Crystal	Symmetry	Case	Functional	Remark	Calculated E_gap [eV]	experiment
KAlTe2	I4/mcm	start: r²SCAN	GW (G0W0 from r2SCAN)	-	3.0	-
ordered Sr0.5Ca0.5O	R-3m	-	DFT-HSE06	-	4.9	-
TiNa2OS2	P21/c	-	DFT-HSE06	-	3.7	-
BeCdTe2	Pna21	-	DFT-HSE06	-	2.7	-
HgCu2SiSeS3	Cm	-	DD-r2SCANH with spin-orbit coupling	-	1.4	-
Ni4HfP2	P42/mnm	no spin	DFT-r2SCAN	-	0.0	-
Sc5C2Cl9	P-1	-	DFT-HSE06	-	2.3	-
La3BaTe4	Cmmm	-	DFT-PBEsol	-	0.0	-
Ag2Te4O11	P-1	-	DFT-HSE06	-	2.8	-
CaMgB2O5	P21/c	-	DFT-HSE06	-	7.4	-
ordered ZnTe0.25Se0.75	R3m	-	DFT-HSE06	-	1.5	-
MgHgTe2	I-42d	-	DD-r2SCANH with spin-orbit coupling	-	1.6	-
CrV	Pm-3m	no spin	DFT-r2SCAN	-	0.0	-
cadmium sulfide	P63mc	-	DFT-HSE06	-	2.1	CdS (wurtzite, zincblende): band gap 2.42 eV (300 K, direct)
W2NdRbO8	C2/c	-	DFT-HSE06	4f levels left out	5.3	-
rhombohedral FeF3	R-3c	-	r2SCAN+U	-	4.2	-
CaLiN	Pnma	-	DFT-HSE06	-	2.4	-
Sc3SbO7	C2221	-	DFT-r2SCAN	-	4.1	-
TlYP2Se6	P21	-	DD-RSH-CAM with spin-orbit coupling	-	2.4	-
CdZnTe2	I-42d	-	DFT-HSE06	-	1.8	-
monoclinic lithium zirconate	C2/c	-	DD-RSH-CAM with spin-orbit coupling	-	7.0	smallest direct gap 5.5 eV (powder, UV-vis diffuse reflectance)
Ti2KAs2O	P4/mmm	no spin	DFT-r2SCAN	-	0.0	-
Cu2InGaS4	I-4	-	DFT-HSE06	-	1.7	-
hafnium tungstate	C2/c	start: r²SCAN	GW (G0W0 from r2SCAN)	-	5.7	-
AgAsF6	Fm-3m	-	DFT-HSE06	-	3.9	-
Sr3GeS4	R3m	-	r2SCAN+rVV10	-	1.5	-
SnMg24Ca7O32	Fmmm	-	r2SCAN0	-	4.1	-
BiOSe	I4/mmm	-	DFT-HSE06	-	1.1	-
Li2In3SbO8	R-3m	-	DFT-HSE06	-	3.7	-
WBa2O5	Pnma	-	DFT-HSE06	-	4.4	band gap 3.9 eV (powder, UV-vis diffuse reflectance)
PbPd4GeAs2	Imm2	-	r2SCAN+rVV10	-	0.0	-
Ga2MgGeN4	Pmn21	-	DFT-HSE06	-	3.6	-